First-principles data

InGa5NPBi4 (Pmm2, no. 25) | r2SCAN meta-GGA | density: 7.055 g/cm³ | mean distance to the nearest neighbour: 2.376 Å | lattice constant a: 4.207 Å | lattice constant b: 12.63 Å | lattice constant c: 5.953 Å | mean distance from the Bi site to its 4 nearest neighbours: 2.761 Å
SnSrC (P4/nmm, no. 129), using the SrSnN cell parameters | DFT (PBEsol) | resistivity from phonons at 300 K (in the basal plane): 27.55 μΩ cm | resistivity from phonons at 300 K (along c): 31.70 μΩ cm | electron-phonon coupling constant λ: 0.219 | electrons' mean free path at 300 K: 10.08 nm
NaAg3ZrSe4 (P-43m), -2% biaxial strain in the (111) plane | HSE06 hybrid DFT | calculated smallest direct gap: 2.641 eV
B2NP (Pmn21, no. 31), under 9 GPa | GFN1-xTB (tight binding) | calculated band gap: 1.92 eV
Zn5HgTe6 (P3m1, no. 156) | DFT (PBEsol) | hole mass (harmonic mean over directions): 0.185 m_e | shear modulus (Hill average): 21.55 GPa | Young's modulus (Hill average): 56.29 GPa | elastic constant C11: 78.04 GPa | elastic constant C12: 35.84 GPa
WPt2 (Immm), at 4 GPa | PET-OMAD-S (machine-learned potential) (remark: without LO-TO splitting) | top optical phonon: 193 cm-1
Sn3Co6V2Ti (Immm, no. 71), under 4 GPa | r2SCAN meta-GGA (remark: without LO-TO splitting) | top optical phonon: 284 cm-1
Ni2PtSi2 (P4/mbm, no. 127) | r2SCAN meta-GGA | phonon-limited resistivity at 300 K: 26.0 μΩ cm
Cd5SSeTe3 (R3m) | DFT (PBEsol) | shear modulus (Hill average): 14.62 GPa | Young's modulus (Hill average): 39.61 GPa | elastic constant C11: 68.83 GPa | elastic constant C12: 34.68 GPa | elastic constant C13: 31.81 GPa | elastic constant C33: 75.06 GPa
AgSrSCl (P4/nmm, no. 129) | r2SCAN meta-GGA (remark: without LO-TO splitting) | top optical phonon: 272 cm-1
CuTiMg2 (I4/mmm, no. 139) | DFT (PBEsol) | elastic constant C33: 93.67 GPa | elastic constant C44: 65.27 GPa | Poisson's ratio (Hill average): 0.246 | longitudinal speed of sound in a polycrystal: 5.776 km/s | transverse speed of sound in a polycrystal: 3.350 km/s | elastic Debye temperature: 428.7 K
Al2SrS4 (I422, no. 97), -0.8% (110) biaxial strain | GW (G₀W₀@r2SCAN) | calculated smallest direct gap: 5.754 eV
K2O (P42/mnm, no. 136) | DFT (PBEsol) (remark: without LO-TO splitting) | top optical phonon: 271 cm-1
L12 Pd3Pt (Pm-3m, no. 221), (001)-plane biaxial strain: -3%, cell clamped out of plane | DFT (PBEsol) (remark: doubtful) | mean Fermi velocity: 2.802 10⁵ m/s
YCa2S3 (P-3m1, no. 164), -3% [0001] uniaxial strain | DFT-LDA | calculated band gap: 0.00 eV
L12 Al3Y | r2SCAN meta-GGA | elastic constant C44: 70.35 GPa | Poisson's ratio (Hill average): 0.171 | longitudinal speed of sound in a polycrystal: 6.866 km/s | transverse speed of sound in a polycrystal: 4.325 km/s | elastic Debye temperature: 530.6 K
Heusler AlCo2Ti (Fm-3m, no. 225) | DFT (PBEsol) | density of states within about 0.2 eV of the Fermi level: 0.491 states/eV per atom | mean Fermi velocity: 2.865 10⁵ m/s | spin polarisation near the Fermi level: 56.73 % | largest spin moment on one atom: 0.573 μB; vs observed: ordered moment = 0.35 μB (for Co)
TaCrSrBaO6 (F-43m, no. 216), under 4 GPa | DFT (PBEsol) (remark: not the ground state) | largest spin moment on one atom: 2.366 μB
Y2Ba2O5 (C2/m, no. 12) | MACE-MPA-0 (machine-learned potential) (remark: without LO-TO splitting) | top optical phonon: 483 cm-1
AlGa2Sb3 (Cmc21, no. 36) | BEEF-vdW | volume: 30.6 Å³/atom
GeSiS2Se2 (C2, no. 5) | r2SCAN meta-GGA | bulk modulus: 25 GPa
NaKSe (F-43m, no. 216) | PBEsol+D3(BJ) | volume: 30.1 Å³/atom; vs observed: NaKSe (Pnma): volume = 28.00 Å³/atom (diffraction)
PbSrSb2O4Cl2 (Amm2, no. 38) | r2SCAN meta-GGA | mean electron mass: 0.62 m_e
Cu2SnSb (R-3m) | MACE-MPA-0 (machine-learned potential) | volume: 20.2 Å³/atom
MgMn3SeTe3 (C2) | LC-ωPBE | net moment: 0.00 μB/atom
VTa2C3 (P4/nmm, no. 129), using the Ta2NbC3 cell parameters | BEEF-vdW | density of states within about 0.4 eV of the Fermi level: 0.487 states/eV per atom
ZnSn3O4 (Amm2, no. 38), -3% (001) biaxial strain | rVV10 (remark: without LO-TO splitting) | top optical phonon: 524 cm-1
Ga2ZnPd2Y (P-3m1, no. 164) | PET-OMat-S (machine-learned potential) | elastic constant C44: 36.11 GPa | Poisson's ratio (Hill average): 0.365 | longitudinal speed of sound in a polycrystal: 4.128 km/s | transverse speed of sound in a polycrystal: 1.902 km/s | elastic Debye temperature: 243.8 K
ReK2RbO4 (I-4, no. 82) | r2SCAN meta-GGA | volume: 19.3 Å³/atom
SrAg2PbCl6 (R-3), +1.5% uniaxial strain along [1-100] | DFT-LDA | calculated band gap: 3.04 eV
Ga4InMgS8 (F-43m, no. 216), uniaxially strained by -3% along [111], zero transverse strain | CHGNet 0.3.0 (machine-learned potential) | energy relative to the unstrained cell: 5.356 meV/atom | uniaxial stress, positive in tension: -2.668 GPa
GaWTaTi (F-43m, no. 216) | PBEsol+DMFT | largest lasting moment of a d shell in the paramagnet: 0.075 μB | largest instantaneous moment of a d shell: 1.589 μB | mass enhancement of the quasiparticles: 1.045